| formula | space group | system | method | remark | result | lab value |
|---|---|---|---|---|---|---|
| rocksalt SnTe | - | (001) face, 19.2 Å slab | DFT (LDA) | - | surface energy 0.30 J/m2 | - |
| Fe₂Ni | P3̄m1 | (101̄1) face, 4.0 Å slab | DFT-PBE | - | density of states within about 0.2 eV of the Fermi level 1.046 states/eV per atom; spin polarisation near the Fermi level -71.13 %; largest spin moment on one atom 2.798 μB | - |
| AgBr₆Cs₂Y | Fm3̄m | neutral Csᵢ, simulation box of 30 atoms | r²SCAN+rVV10 | - | net spin moment of the cell 1 μB; largest spin moment on one atom 0.141 μB | - |
| ordered Sn₀.₂₅Ge₀.₇₅ | Pmn2₁ | - | DFT-r2SCAN | - | lattice constant a 4.166 Å; lattice constant b 13.69 Å; lattice constant c 7.223 Å | - |
| norsethite BaC₂MgO₆ | R3̄m | (112̄0) face, 7.6 Å slab | DFT-r2SCAN | - | ionization energy 6.73 eV | - |
| ordered AlAs₀.₇₅Sb₀.₂₅ | Pmm2 | - | PET-MAD-S 1.6 (machine-learned potential) | - | volume 24.5 Å³/atom | - |
| O₅Ta₂ | Cmmm | N_{O} (site 3 of 3), 20% N doping, +0.8% biaxial strain in the (001) plane | DFT-PBE | doubtful | net spin moment of the cell 0.143 μB; largest spin moment on one atom 0.075 μB | - |
| Ga₂La | - | (112̄0) surface slab, thickness ≈ 8 Å, Cu substituted for the outermost Ga | DFT-PBEsol | - | work function 3.33 eV | - |
| NbS₆W₂ | Cm | - | DFT (LDA) | - | density of states within about 0.2 eV of the Fermi level 0.342 states/eV per atom | - |
| rock-salt ScS | Fm-3m | (110) surface, 3.6 Å film | DFT-r2SCAN | - | density of states within about 0.2 eV of the Fermi level 0.918 states/eV per atom | - |
| HgZnSeTe | P3m1 | - | PET-OMAD-S (machine-learned potential) | - | shear modulus (Hill average) 15.73 GPa; Young's modulus (Hill average) 42.48 GPa; elastic constant C11 64.19 GPa; elastic constant C12 37.60 GPa; elastic constant C13 33.63 GPa; elastic constant C33 91.97 GPa | - |
| NiO | Fm3̄m | neutral Liᵢ, supercell of 32 atoms, under oxygen-rich conditions | DFT-PBEsol | doubtful: the cells may be in different spin or electronic states, so their differences needn't come from the stated change | formation energy -0.52 eV | - |
| Rh₅Ru | C2/m | (100) face, 22.7 Å slab | DFT-PBEsol | - | density of states within about 0.2 eV of the Fermi level 1.173 states/eV per atom | - |
| AlCu | R3̄m | (112̄0) face, 7.0 Å slab | DFT-PBE | - | work function 4.43 eV | - |
| BrGe₂N | - | atomically thin sheet | DFT-PBE | - | ionization energy 5.34 eV | - |
| CNb | P6₃/mmc | - | DFT-PBE | doubtful | density of states within about 0.4 eV of the Fermi level 0.432 states/eV per atom | - |
| ordered Cs₀.₂₅K₀.₇₅I₀.₅Br₀.₅ | I4/mmm | - | PET-OMat-S+D3(BJ) (machine-learned potential) | - | elastic constant C44 3.10 GPa; highest zone-centre vibration of the computed cell 126.0 cm⁻¹; Poisson's ratio (Hill average) 0.302; longitudinal speed of sound in a polycrystal 2.590 km/s; transverse speed of sound in a polycrystal 1.378 km/s; elastic Debye temperature 130.1 K | - |
| ordered Ba₀.₅Sr₀.₅TiO₃ | P4mm | neutral Va_{Ti} (6-fold site), simulation box of 40 atoms | PBE+U | doubtful: the moment doesn't fit the electron count, so bands are partly filled on this k-mesh | theoretical widest gap near the Fermi level 2.247 eV; theoretical gap between filled and empty levels 0.000 eV | Ba0.5Sr0.5TiO3 (alloy, Pm-3m): band gap 3.46 eV (film, optical absorption edge) |
| pyrite-type MgTe₂ | Pa3̄ | (111) face, 4.1 Å slab | CHGNet 0.3.0 (machine-learned potential) | - | surface energy 0.32 J/m2 | - |
| ordered Na₀.₅Li₀.₅VO₃ | C2/c | (001) face, 5.4 Å slab | DFT-PBEsol | - | electron affinity 3.95 eV | - |
| ordered Al₀.₂₅In₀.₇₅ | I4/mmm | - | DFT-PBEsol | - | volume 23.5 Å³/atom | - |
| Cl₆CrMnTl₂ | P4/mmm | O_{Cl} (next to 2 Cr), doped with 8.33% oxygen | DFT-PBE | - | density of states within about 0.4 eV of the Fermi level 0.221 states/eV per atom; spin polarisation near the Fermi level 95.51 %; net spin moment of the cell 17 μB; largest spin moment on one atom 4.333 μB | - |
| stishovite (O₂Si) | - | (100) face, 12.6 Å slab | HSE06@PBE | - | ionization energy 9.92 eV | O2Si (amorphous): ionisation energy 9.4 eV |
| O₁₂SnSr₄Zr₃ | P4/m | - | DFT (LDA) | doubtful: it includes the strain energy of another functional's geometry | energy of mixing from SrSnO3 and SrZrO3 in the I4/mcm structure -10.04 meV/atom | - |